Calculated properties

PET-MAD-S 1.6+D3(BJ) (machine-learned potential) run on HfRuI6 [P-31m, No. 162] finished: atomic volume = 34.8 Å³/atom
r2SCAN+D4 run on Cs2KOBr [P4/mmm] finished: atomic volume = 35.2 Å³/atom
MACE-MPA-0 (machine-learned potential) run on ZnIn2O4 [Cmcm, No. 63] finished: atomic volume = 12.1 Å³/atom
r2SCAN+rVV10 run on HfTaNi4Si4 [Cmmm, No. 65], at a pressure of 5 GPa finished: atomic volume = 12.6 Å³/atom
PET-MAD-S 1.6 (machine-learned potential) run on TaRu5Si4 [P4/mmm], at 4 GPa finished: atomic volume = 12.8 Å³/atom
SevenNet-0 (machine-learned potential) run on KNaSnF6 [P312] finished: atomic volume = 18.2 Å³/atom; vs observed: KNaSnF6 (Pna21): volume 15.98 Å³/atom (diffraction)
LDA run on AuCu [P213] finished: atomic volume = 14.1 Å³/atom; vs observed: AuCu (P4/mmm): volume 14.39 Å³/atom (diffraction)
HSE06 run on TaPt2 [Cmcm, No. 63], +1.5% strain applied along the [100] axis finished: atomic volume = 16.1 Å³/atom; vs observed: unstrained TaPt2 (Cmcm): volume 15.90 Å³/atom (diffraction)